- HfZr2TaS8, V(Zr)⁰ center (site 1 of 2) in a sheet, 24 atoms/cell: GGA-PBEsol (remark: doubtful) density of states within about 0.4 eV of the Fermi level 0.353 states/eV per atom
- LaCo3NiZn (P-6m2, #187): SCAN (remark: doubtful: it includes the strain energy of another functional's geometry) energy of mixing from LaNi4Zn and LaCo4Zn in the P-6m2 structure -31.95 meV/atom
- (11-20)-oriented PdCoO2 delafossite surface, 7.2 Å thin film: GGA-PBE density of states within about 0.2 eV of the Fermi level 0.571 states/eV per atom
- TaNbC2 (P4/mmm, #123): WC density of states within about 0.4 eV of the Fermi level 0.346 states/eV per atom
- Sn2GeS2Se4 (Cm, #8): PET-MAD-S 1.6+D3(BJ) (machine-learned potential) lowest optical phonon at the zone centre (negative if imaginary) 50.99 cm⁻¹
- CSi3 (P-4m2, #115), V(Si)⁰ center (next to 2 C), 32-atom simulation cell, Si-rich chemical potentials: PBE+D3 (remark: doubtful: it includes the strain energy of another functional's geometry) formation energy 0.8 eV
- Ta3Nb3As5P (Cm, #8): GGA-PBEsol formation energy -0.7 eV per atom
- β-indium monoselenide (P6_3/mmc, #194), nanosheet, thickness 1 layer: DFT-LDA electron affinity 4.8 eV [expt.: InSe (layered, R3m): electron affinity = 4.45 eV (few layers)]
- (0001)-oriented α-gallia surface (R-3c, #167), 11.2 Å thin film: GGA-PBEsol mean distance to the nearest neighbour 1.889 Å, distance between the film's outermost nuclei 9.137 Å, shortest distance between two atoms 1.782 Å
- (1 0 0)-oriented aluminum thiophosphate surface (I-4, #82), 11.1 Å thin film: DFT-LDA (remark: doubtful: it includes the strain energy of another functional's geometry) surface energy 0.5 J/m²
- ZrGa2 (Cmmm, #65), Zn(Ga) center (site 2 of 3), 12.5% Zn-doped: DFT-LDA density of states within about 0.4 eV of the Fermi level 0.415 states/eV per atom
- Ru2Si (Pnma), (001) surface, 14.8 Å film: optB86b-vdW density of states within about 0.2 eV of the Fermi level 0.844 states/eV per atom
- pyrite-type palladium diselenide: MACE-MPA-0 (machine-learned potential) volume 20 Å³ per atom [expt.: PdSe2 (Pbca): volume = 21.20 Å³/atom (diffraction)]
- TiTaSi2 (R-3m, #166), Zr(Ta) center, 14.3% Zr-doped: r²SCAN density of states within about 0.4 eV of the Fermi level 0.496 states/eV per atom
- Zr2InC MAX phase (P6_3/mmc, #194): r²SCAN lattice constant a 3.363 Å, lattice constant c 15.04 Å [expt.: a = 3.34, c = 14.91 Å (MAX phase)]
- La2Ni2I (P-6m2): r²SCAN density of states within about 0.2 eV of the Fermi level 0.882 states/eV per atom
- In6Al (C2/m), (110) surface, 9.6 Å film: r2SCAN+D3(BJ)-ATM work function 4.1 eV
- TaWN2 (Pmm2, #25), Hf(Ta) center, 1 of 8 replaced: GGA-PBEsol (remark: doubtful) substitution energy -1.3 eV
- (0001)-oriented 2H-silicon surface, H-capped slab of thickness 9.5 Å: HSE computed band gap 1.5 eV [expt.: bulk Si (4-layer polytype, P63/mmc): band gap = 1.2 eV (optical transmission)]
- Sc3Al2N5 (C2/m, #12): r²SCAN formation energy -1.8 eV per atom
- o-zirconium ruthenium phosphide, As(P) center, 1 of 8 replaced: PET-MAD-S 1.6 (machine-learned potential) substitution energy 0.8 eV
- ThRh3 (Pm-3m), neutral Th-on-Rh antisite, 32-atom cell: r²SCAN density of states within about 0.4 eV of the Fermi level 0.777 states/eV per atom
- (1 1 0)-oriented CsCl-type IrGa surface, 6.5 Å thin film: HSEsol work function 5.4 eV
- SnSi3S8 (C2, #5): PET-OMAD-S (machine-learned potential) volume 23 Å³ per atom